Task: estimate the DFT-LDA result for In<sub>2</sub>GaPAs<sub>2</sub> (#8).
Answer: Hill-averaged shear modulus G<sub>H</sub> 34.82 GPa and aggregate Young's modulus Y (VRH) 88.92 GPa

Q: What does PET-OMat-S (machine-learned potential) give for Pt2Ni2GeSi3 (Pm)?
A: The Hill-averaged shear modulus G<sub>H</sub> is 62.26 GPa, the aggregate Young's modulus Y (VRH) is 165.0 GPa, the Poisson's ratio (Voigt–Reuss–Hill average) is 0.325, the longitudinal wave velocity of the polycrystalline aggregate is 4.956 km/s, the polycrystalline transverse sound velocity is 2.524 km/s and the elastic Debye temperature θ<sub>D</sub> is 348.5 K.

Q: What does r²SCAN give for Rb2ThF6 (P-62m) (on the lattice of K2ThF6)?
A: The Hill-averaged shear modulus G<sub>H</sub> is 25.58 GPa, the aggregate Young's modulus Y (VRH) is 69.03 GPa, the elastic stiffness c11 is 103.8 GPa, the elastic stiffness c12 is 68.33 GPa and the elastic stiffness c13 is 47.24 GPa.

Q: What does MACE-MPA-0 (machine-learned potential) give for NaAgS (I4/mmm)?
A: The Hill-averaged shear modulus G<sub>H</sub> is 6.41 GPa, the aggregate Young's modulus Y (VRH) is 17.72 GPa, the elastic stiffness c11 is 33.25 GPa, the elastic stiffness c12 is 28.39 GPa, the elastic stiffness c13 is 13.42 GPa and the elastic stiffness c33 is 49.00 GPa.

Q: What does SevenNet-l3i5 (machine-learned potential) give for SrMg<sub>2</sub>CO (#156)?
A: The Hill-averaged shear modulus G<sub>H</sub> is 35.98 GPa, the aggregate Young's modulus Y (VRH) is 90.49 GPa, the elastic stiffness c11 is 132.4 GPa, the elastic stiffness c12 is 47.25 GPa, the elastic stiffness c13 is 27.38 GPa and the elastic stiffness c33 is 100.3 GPa.

Q: What does r²SCAN give for Mg<sub>4</sub>SiGe (#123)?
A: The Hill-averaged shear modulus G<sub>H</sub> is 50.52 GPa, the aggregate Young's modulus Y (VRH) is 117.4 GPa, the elastic stiffness c11 is 125.2 GPa, the elastic stiffness c12 is 24.99 GPa and the elastic stiffness c13 is 23.22 GPa.

Q: What does GGA-PBE give for AgSe3 (Im-3m)?
A: The Hill-averaged shear modulus G<sub>H</sub> is 29.29 GPa, the aggregate Young's modulus Y (VRH) is 77.08 GPa, the elastic stiffness c11 is 139.6 GPa, the elastic stiffness c12 is 34.71 GPa, the elastic stiffness c44 is 19.42 GPa and the Poisson's ratio (Voigt–Reuss–Hill average) is 0.316.

Task: estimate the MACE-MPA-0 (machine-learned potential) result for AgGaS<sub>2</sub> (AGS) (#122) (at the lattice parameters of AgGaSe<sub>2</sub>).
Answer: Hill-averaged shear modulus G<sub>H</sub> 18.55 GPa, aggregate Young's modulus Y (VRH) 45.26 GPa, elastic stiffness c11 47.93 GPa, elastic stiffness c12 18.93 GPa, elastic stiffness c13 16.70 GPa and elastic stiffness c33 42.70 GPa
Experiment gives unstrained AgGaS2 (I-42d) a shear modulus of 19 GPa and a Young's modulus of 52 GPa. Experiment gives unstrained AgGaS2 (chalcopyrite, I-42d) a C11 of 87.9 GPa (Brillouin scattering), a C12 of 58.4 GPa (Brillouin scattering) and a C33 of 75.1 GPa. Experiment gives unstrained AgGaS2 (tetragonal, I-42d) a C13 of 59.2 GPa (single crystal, 298 K).

Task: estimate the PET-OMat-S (machine-learned potential) result for VSiC<sub>2</sub> (#186).
Answer: Hill-averaged shear modulus G<sub>H</sub> 80.88 GPa, aggregate Young's modulus Y (VRH) 212.6 GPa, elastic stiffness c11 337.5 GPa, elastic stiffness c12 108.4 GPa, elastic stiffness c13 123.3 GPa and elastic stiffness c33 333.9 GPa

Task: estimate the PBEsol+D3(BJ) result for B3 magnesium selenide.
Answer: Hill-averaged shear modulus G<sub>H</sub> 14.81 GPa, aggregate Young's modulus Y (VRH) 40.52 GPa, elastic stiffness c11 62.05 GPa, elastic stiffness c12 45.69 GPa and elastic stiffness c44 22.03 GPa

Task: estimate the GGA-PBE result for ScGa<sub>2</sub>AlO<sub>6</sub> (#148) (R-3 configuration, 100% heteroatomic pairs).
Answer: Hill-averaged shear modulus G<sub>H</sub> 83.05 GPa, aggregate Young's modulus Y (VRH) 218.1 GPa, highest phonon frequency at q = 0 for the cell used in the calculation 698.6 1/cm and energy difference ΔE with respect to the R3 ordered configuration 11.32 meV atom⁻¹

Q: What does Stillinger-Weber (force field) give for Cd<sub>2</sub>HgSe<sub>3</sub> (#156)?
A: The Hill-averaged shear modulus G<sub>H</sub> is 26.62 GPa, the aggregate Young's modulus Y (VRH) is 68.39 GPa, the elastic stiffness c11 is 91.36 GPa, the elastic stiffness c12 is 35.10 GPa, the elastic stiffness c13 is 32.22 GPa and the elastic stiffness c33 is 94.28 GPa.

Q: What does PET-OMat-S (machine-learned potential) give for TiSiC<sub>2</sub> (#186)?
A: The Hill-averaged shear modulus G<sub>H</sub> is 79.76 GPa, the aggregate Young's modulus Y (VRH) is 208.4 GPa, the elastic stiffness c11 is 327.9 GPa, the elastic stiffness c12 is 107.0 GPa, the elastic stiffness c13 is 121.6 GPa and the elastic stiffness c33 is 264.2 GPa.

Q: What does SevenNet-l3i5 (machine-learned potential) give for RhCo (Fd-3m)?
A: The Hill-averaged shear modulus G<sub>H</sub> is 82.61 GPa, the aggregate Young's modulus Y (VRH) is 212.5 GPa, the highest phonon frequency at q = 0 for the cell used in the calculation is 296.3 1/cm, the energy difference ΔE with respect to the R-3m ordered configuration is 4.911 meV atom⁻¹, the Poisson's ratio (Voigt–Reuss–Hill average) is 0.286 and the longitudinal wave velocity of the polycrystalline aggregate is 5.078 km/s.

Task: estimate the GFN1-xTB (tight binding) result for wurtzite beryllium telluride.
Answer: Hill-averaged shear modulus G<sub>H</sub> 59.07 GPa, aggregate Young's modulus Y (VRH) 144.9 GPa, elastic stiffness c11 172.7 GPa, elastic stiffness c12 53.39 GPa, elastic stiffness c13 35.19 GPa and elastic stiffness c33 201.5 GPa

Task: estimate the MACE-MPA-0 (machine-learned potential) result for ReNiBi (#216).
Answer: Hill-averaged shear modulus G<sub>H</sub> 13.97 GPa, aggregate Young's modulus Y (VRH) 40.39 GPa, elastic stiffness c11 158.2 GPa, elastic stiffness c12 106.2 GPa, elastic stiffness c44 8.97 GPa and Poisson's ratio (Voigt–Reuss–Hill average) 0.446

Q: What does DFT-LDA give for rock-salt KCl (Fm-3m)?
A: The Hill-averaged shear modulus G<sub>H</sub> is 12.01 GPa, the aggregate Young's modulus Y (VRH) is 31.10 GPa, the elastic stiffness c11 is 62.08 GPa, the elastic stiffness c12 is 6.84 GPa and the elastic stiffness c44 is 6.34 GPa.
Experiment gives KCl (Fm-3m) a shear modulus of 9.51 GPa (NaCl structure, polycrystal, 298 K, Voigt-Reuss-Hill average of single-crystal constants, from single-crystal elastic constants), a Young's modulus of 24 GPa (298 K, forged single crystal), a C11 of 40.5 GPa (298 K, isothermal), a C12 of 6.6 GPa (300 K) and a C44 of 6.2 GPa (rock-salt, single crystal, 293 K).

Q: What does MACE-MPA-0+D3(BJ) (machine-learned potential) give for Bi<sub>4</sub>Se<sub>3</sub>Te<sub>3</sub> (#6)?
A: The Hill-averaged shear modulus G<sub>H</sub> is 12.92 GPa and the aggregate Young's modulus Y (VRH) is 33.83 GPa.

Task: estimate the MACE-MPA-0 (machine-learned potential) result for SnGe<sub>6</sub>Si<sub>3</sub> (#8).
Answer: Hill-averaged shear modulus G<sub>H</sub> 36.52 GPa and aggregate Young's modulus Y (VRH) 93.46 GPa

Q: What does GGA-PBEsol give for SiGe (#164)?
A: The Hill-averaged shear modulus G<sub>H</sub> is 54.26 GPa, the aggregate Young's modulus Y (VRH) is 133.1 GPa, the elastic stiffness c11 is 161.9 GPa, the elastic stiffness c12 is 47.41 GPa, the elastic stiffness c13 is 30.74 GPa and the elastic stiffness c33 is 188.3 GPa.

Q: What does SevenNet-l3i5 (machine-learned potential) give for fluorite-type chromium(II) hydride (remark: not the ground state)?
A: The Hill-averaged shear modulus G<sub>H</sub> is 69.34 GPa, the aggregate Young's modulus Y (VRH) is 187.8 GPa, the elastic stiffness c11 is 315.9 GPa, the elastic stiffness c12 is 164.6 GPa, the elastic stiffness c44 is 65.43 GPa and the Poisson's ratio (Voigt–Reuss–Hill average) is 0.354.

Q: What does GGA-PBE give for Ca3Ag3P2As (P-6) (remark: doubtful)?
A: The Hill-averaged shear modulus G<sub>H</sub> is 39.24 GPa, the aggregate Young's modulus Y (VRH) is 98.11 GPa, the elastic stiffness c11 is 115.4 GPa, the elastic stiffness c12 is 38.66 GPa, the elastic stiffness c13 is 40.47 GPa and the elastic stiffness c33 is 118.9 GPa.

Q: What does MACE-MPA-0 (machine-learned potential) give for B1 chromium mononitride (remark: not the ground state)?
A: The Hill-averaged shear modulus G<sub>H</sub> is 37.51 GPa, the aggregate Young's modulus Y (VRH) is 103.6 GPa, the elastic stiffness c11 is 319.9 GPa, the elastic stiffness c12 is 58.06 GPa, the elastic stiffness c44 is 10.37 GPa and the Poisson's ratio (Voigt–Reuss–Hill average) is 0.381.
Measurements on it find a Young's modulus of 400 GPa (B1-NaCl). Measurements on CrN (Fm-3m) find a C11 of 540 GPa (film, X-ray diffraction strain analysis of a polycrystalline coating) and a Poisson's ratio of 0.22 (film).

Task: estimate the PET-OMat-S (machine-learned potential) result for Hf<sub>2</sub>WMoO<sub>8</sub> (#65).
Answer: Hill-averaged shear modulus G<sub>H</sub> 88.28 GPa, aggregate Young's modulus Y (VRH) 232.0 GPa, Poisson's ratio (Voigt–Reuss–Hill average) 0.314, longitudinal wave velocity of the polycrystalline aggregate 6.223 km/s, polycrystalline transverse sound velocity 3.240 km/s and elastic Debye temperature θ<sub>D</sub> 464.1 K